| Compound | Space group | System | Theory | Volume per atom [Å^3/atom] | measured |
|---|---|---|---|---|---|
| trigonal Sn3Se2Te | P-3m1 | under biaxial strain of -1.5% in the (0001) plane | PBEsol | 27.3 | - |
| orthorhombic SnGeO2S2 | Cmmm | external pressure of 4 GPa | PBE | 15.3 | - |
| tetragonal TiBrCl | P4/nmm | - | PBE | 22.6 | - |
| rhombohedral GeSi2N4 | R3m | uniaxial [1-100] strain of -2.4% | PBE | 8.9 | - |
| orthorhombic Zn5S2SeTe2 | Imm2 | - | MACE-MPA-0 (machine-learned potential) | 24.5 | - |
| GaB3PSb2As | Pm | - | r2SCAN | 17.4 | - |
| trigonal SnSi5C3Ge3 | P3m1 | - | PBE | 16.9 | - |
| rhombohedral Zn2SnGeO6 | R3 | under biaxial strain of -1% in the (0001) plane | PET-OMAD-S (machine-learned potential) | 10.5 | - |
| tetragonal Si2GeC | P-4m2 | uniaxial [110] strain of -1.6% | PBEsol | 14.9 | - |
| monoclinic Fe3Ni4 | C2/m | under biaxial strain of -2% in the (100) plane | PBE | 11.1 | - |
| tetragonal HfZrSi2O8 | I-4m2 | - | MACE-MPA-0 (machine-learned potential) | 11.2 | - |
| orthorhombic SnSi2O6 | C222 | - | PBEsol | 16.1 | - |
| MoSiC2 | R3m | - | PBEsol | 11.5 | - |
| Hf2CN | C2/m | - | LDA | 11.6 | - |
| rock-salt ZnO | Fm-3m | - | MACE-MPA-0 (machine-learned potential) | 10.2 | ZnO (P63mc): volume 11.80 Å³/atom (diffraction) |
| KLaHf2O6 | P4/mmm | at 6 GPa | PBEsol+D3(BJ)-ATM | 13.1 | - |